Calculated properties

Within DFT-LDA, Al2PAs (P-4m2) (pressure: 1 GPa) is found to have a computed smallest direct gap of 1.325 eV.
In5Ga2P3As4 (R3m) was studied in PET-MAD-S 1.6 (machine-learned potential), where its lowest optical phonon at the zone centre (negative if imaginary) equals 28.06 cm⁻¹, its mean lattice thermal conductivity at 300 K equals 14.15 W/(m K), its lattice thermal conductivity across the c axis at 300 K equals 14.68 W/(m K), its lattice thermal conductivity along the c axis at 300 K equals 13.09 W/(m K) and its mean lattice thermal conductivity at 300 K with a single isotope of each element equals 14.21 W/(m K).
Hf2TaNbC4 (Pmm2) was studied in MACE-MPA-0 (machine-learned potential) (remark: without LO-TO splitting), where its top optical phonon equals 656 cm-1.
KNaTe (P-62m) was studied in BEEF-vdW, where its mean electron mass equals 0.21 m_e.
Within GGA-PBEsol, W3In (Pm-3n) is found to have a lowest optical phonon at the zone centre (negative if imaginary) of 77.99 cm⁻¹, an electron-phonon coupling constant λ of 0.500 and an electrons' mean free path at 300 K of 4.672 nm.
AgCu2Al (Ama2) (in the AgCu2Sn lattice) was studied in GGA-PBEsol, where its electron-phonon coupling constant λ equals 0.546 and its electrons' mean free path at 300 K equals 8.518 nm.
Co2NiCu3Sn6 (R-3) (at 4 GPa) was studied in r²SCAN, where its change in volume equals -3.309 %.
When unstrained BaO (Fm-3m) is measured, the highest zone-centre phonon is 146 cm⁻¹ (infrared TO mode). Within rigid-ion Morse (force field), rock-salt BaO (biaxial ε_∥ = -1%, (001) plane) (remark: without LO-TO splitting) is found to have a top optical phonon of 291 cm-1.
Rb2AcYTe3S (Pm) was studied in GGA-PBEsol, where its bulk modulus equals 26 GPa.
LiAgGeO3 (P2_12_12_1) was studied in r2SCAN+D3(BJ), where its volume equals 12 Å³/atom.
Within r²SCAN, InGaAlN3 (P3m1) (biaxial ε_∥ = -3%, (11-20) plane) (remark: without LO-TO splitting) is found to have a top optical phonon of 810 cm-1.
Within r2SCAN+D3(BJ), CsYHgBr6 (P312) (remark: without LO-TO splitting) is found to have a top optical phonon of 199 cm-1.
As measured, CuAlS2 (I-42d) has a highest zone-centre phonon of 446 cm⁻¹ (single crystal, 300 K, Raman scattering). Within GGA-PBEsol, CuAu-ordered CuAlS2 (remark: without LO-TO splitting) is found to have a top optical phonon of 450 cm-1.
PtAg3 (Pm-3m) (pressure: 4 GPa) was studied in vdW-DF2, where its lowest optical phonon at the zone centre (negative if imaginary) equals 95.37 cm⁻¹.
TaN (Pm-3m) (on the lattice of WN) was studied in r²SCAN, where its density of states within about 0.2 eV of the Fermi level equals 0.660 states/eV per atom.
Within DFT-LDA, Sc2NiZn3 (R-3m) is found to have a volume of 15 Å³/atom.
In the lab, HfSe2 (P-3m1) at ambient pressure shows a = 3.75, c = 6.16 Å (X-ray diffraction) and a density of 7.46 g/cm³. 1T-HfSe2 (P-3m1) (at 1.5 GPa) was studied in r2SCAN+D3(BJ), where its lattice constant a equals 3.717 Å, its lattice constant c equals 6.030 Å, its density equals 7.744 g/cm³, its mean distance to the nearest neighbour equals 2.652 Å, its shortest distance from Hf to its first shell of neighbours equals 2.652 Å and its longest distance from Hf to its first shell of neighbours equals 2.652 Å.
IrCu3 (P-6m2) was studied in DFT-LDA, where its volume equals 12 Å³/atom.
Within r²SCAN, Na2ZnSiS2Se2 (Fmm2) (biaxial ε_∥ = +2.4%, (010) plane) (remark: without LO-TO splitting) is found to have a top optical phonon of 474 cm-1.
Sc2MgO4 (R3m) was studied in r²SCAN, where its density equals 3.482 g/cm³, its mean distance to the nearest neighbour equals 2.017 Å, its lattice constant a equals 3.387 Å, its lattice constant c equals 25.66 Å and its mean distance from the Mg site to its 4 nearest neighbours equals 1.999 Å.
HgZn3SeTe3 (Pmm2) was studied in r2SCAN+D3(BJ)-ATM, where its volume equals 28 Å³/atom.
In2Ti2O7 (C2/m) (biaxial ε_∥ = -3%, (001) plane) was studied in GGA-PBEsol, where its volume equals 13 Å³/atom.
Within r2SCAN+D3(BJ), CuScAl4O8 (R3m) (remark: doubtful) is found to have a hole mass (harmonic mean over directions) of 5.921 m_e.
Al2SbAs (P4/mmm) (+2.4% uniaxial strain along [110], other dimensions held) was studied in HSE, where its density of states within about 0.2 eV of the Fermi level equals 0.389 states/eV per atom, its mean Fermi velocity equals 7.502 10⁵ m/s and its uniaxial stress, positive in tension equals 3.347 GPa.